Simulation summary

| compound | space group | system | theory | result | experiment |
|---|---|---|---|---|---|
| Ru3ZnSi2 | P4/mmm | at 6 GPa | r2SCAN meta-GGA | cell length a 2.896 angstrom; c 8.894 angstrom; mass per unit volume 9.452 g/cc; mean nearest-neighbor separation 2.482 angstrom; min. Zn–1NN distance 2.620 angstrom; longest Zn–X distance (X = first-shell neighbor) 2.947 angstrom | - |
| Pd4SrBa3Te4 | No. 5 | - | r2SCAN meta-GGA | cell length a 6.533 angstrom; cell length b 16.32 angstrom; c 6.534 angstrom; mass per unit volume 6.845 g/cc; mean nearest-neighbor separation 2.961 angstrom; conventional unit cell angle β 90.28 deg | - |
| HfTiZr2O2 | P1 | at 1.5 GPa | r2SCAN meta-GGA | cell length a 5.994 angstrom; cell length b 5.996 angstrom; c 6.349 angstrom; mass per unit volume 8.242 g/cc; mean nearest-neighbor separation 2.231 angstrom; min. Zr–1NN distance 2.248 angstrom | - |
| H-type La2Si2O7 | - | uniaxial strain ∥ [010]: +0.75% | r2SCAN meta-GGA | cell length a 6.814 angstrom; cell length b 6.927 angstrom; c 12.50 angstrom; mass per unit volume 5.063 g/cc; mean nearest-neighbor separation 1.765 angstrom; min. Si–1NN distance 1.600 angstrom | La2Si2O7 (P-1): a = 6.811, b = 6.866, c = 12.502 Å (single crystal, single-crystal diffraction, on the paper's own axes); unstrained La2Si2O7 (monoclinic, P21/c): density 4.85 g/cm³ |
| GaAlV4 | No. 65 | - | r2SCAN meta-GGA | cell length a 4.411 angstrom; cell length b 8.561 angstrom; c 4.409 angstrom; mass per unit volume 5.993 g/cc; mean nearest-neighbor separation 2.564 angstrom | - |
| Rb4PtAs2 | R-3m | at 4.5 GPa | r2SCAN meta-GGA | cell length a 5.535 angstrom; c 26.33 angstrom; mass per unit volume 4.899 g/cc; mean nearest-neighbor separation 2.883 angstrom; min. Pt–1NN distance 2.320 angstrom; longest Pt–X distance (X = first-shell neighbor) 2.320 angstrom | - |
| SrCr2V2O8 | P1 | - | PBE+U | cell length a 5.099 angstrom; cell length b 5.133 angstrom; c 7.968 angstrom | - |
| Lu2S3 | No. 166 | (0001) in-plane biaxial strain of +1% | HSE06+D3 | cell length a 3.943 angstrom; c 28.88 angstrom; mass per unit volume 5.717 g/cc; mean nearest-neighbor separation 2.635 angstrom; min. Lu–1NN distance 2.574 angstrom; longest Lu–X distance (X = first-shell neighbor) 2.878 angstrom | unstrained Lu2S3 (corundum, R-3c): density 6.26 g/cm³ |